Crystal & Symmetry & expt. & Method & Remark & Result \\
\hline
BeLiKH₄ & P6₃ & - & HSE06 hybrid DFT & - & computed E_g (direct) 6.53 eV \\
TlGeBr₃ & R3̄ & - & HSE06 hybrid DFT & - & computed E_g (direct) 4.07 eV \\
plumbous sulfate (PbSO₄) & I4₁/a & - & HSE06 hybrid DFT & - & computed E_g (direct) 5.52 eV \\
Be₂HgS₃ & Cmc2₁ & - & HSE06 hybrid DFT & - & computed E_g (direct) 3.39 eV; computed fundamental gap including spin–orbit effects 3.38 eV; crystallographic density D_x 5.03 g cm⁻³; decomposition energy ΔE_d (compound minus competing phases) 36 meV per atom \\
SrSbF₅ & Pbcm & - & HSE06 hybrid DFT & - & computed E_g (direct) 6.32 eV \\
Zn5Te4I2 & P-4m2 & - & HSE06 hybrid DFT & - & computed E_g (direct) 2.45 eV \\
CuBa₃Li₂As₃ & P6̄m2 & - & HSE06 hybrid DFT & - & computed E_g (direct) 1.20 eV \\
orthorhombic lithium magnesium nitride & - & LiMgN (alloy, Fm-3m): band gap = 3.3 eV & HSE06 hybrid DFT & - & computed E_g (direct) 3.49 eV \\
Li₃PH₂ & Pmc2₁ & - & r²SCAN+rVV10 & - & computed E_g (direct) 2.50 eV \\
ordered SrBr₀.₅Cl₁.₅ & Pn3̄m & - & r²SCAN+rVV10 & - & computed E_g (direct) 5.50 eV \\
ordered Mg₀.₅Cd₀.₅O & Fd3̄m & - & HSE06 hybrid DFT & - & computed E_g (direct) 2.93 eV \\
Hg₃AsSe₄Br & P6₃mc & band gap = 2.1 eV (optical absorption) & HSE06+D3 & - & computed E_g (direct) 2.24 eV; computed fundamental gap including spin–orbit effects 1.86 eV; crystallographic density D_x 7.54 g cm⁻³; decomposition energy ΔE_d (compound minus competing phases) -12 meV per atom \\
CdLi₂GeTe₄ & I4̄ & - & HSE06 hybrid DFT & - & computed E_g (direct) 2.06 eV \\
RbNH₂SO₃ & Pbca & - & HSE06 hybrid DFT & - & computed E_g (direct) 7.26 eV \\
HgIn2Te2Cl4 & P2/m & - & optB86b-vdW & - & computed E_g (direct) 1.82 eV \\
ScTlTe₃ & P2₁/c & - & HSE06 hybrid DFT & - & computed E_g (direct) 1.53 eV \\
BaSbO₂Cl & Cmcm & - & HSE06 hybrid DFT & - & computed E_g (direct) 3.99 eV \\
KTlO & F-43m & - & r²SCAN+rVV10 & - & computed E_g (direct) 1.24 eV \\
fergusonite cerium orthoniobate & - & band gap = 3.25 eV (monoclinic fergusonite, powder, 300 K, diffuse reflectance) & HSE06 hybrid DFT & - & computed E_g (direct) 2.91 eV \\
Te₃I₄Br₄ & C2/m & - & optB86b-vdW & - & computed E_g (direct) 0.65 eV \\
praseodymium indate (PrInO₃) & Pnma & - & HSE06 hybrid DFT & 4f levels left out & computed E_g (direct) 4.21 eV \\
BiMgSrH & P3m1 & - & DFT (PBEsol) & - & computed E_g (direct) 1.40 eV \\
La₃LiO₂N₂ & Cm & - & r2SCAN meta-GGA & - & computed E_g (direct) 1.54 eV \\
RbHgF3 & P63/mmc & - & r2SCAN meta-GGA & - & computed E_g (direct) 3.73 eV \\
NaLiMoO4 & Imma & - & DFT (PBEsol) & - & computed E_g (direct) 4.19 eV \\
IrLiS₂ & R3̄m & - & HSE06 hybrid DFT & - & computed E_g (direct) 2.27 eV \\
tetragonal AuCsCl₃ perovskite & I4/mmm & - & r2SCAN meta-GGA & - & computed E_g (direct) 0.82 eV \\
zinc-blende InAs & F-43m & band gap = 0.36 eV (cubic, 300 K) & r²SCAN+rVV10 & - & computed E_g (direct) 0.13 eV \\
Hg2NBr & P63/mmc & - & HSE06 hybrid DFT & - & computed E_g (direct) 2.47 eV \\
AuCuNa₄As₂ & C2/m & - & HSE06 hybrid DFT & - & computed E_g (direct) 1.10 eV \\
ordered W₀.₂₅Mo₀.₇₅Te₁.₅Se₀.₅ & P6̄m2 & - & HSE06 hybrid DFT & - & computed E_g (direct) 0.76 eV \\
In₄Te₃SeCl₄ & Pm & - & r²SCAN+rVV10 & - & computed E_g (direct) 1.74 eV \\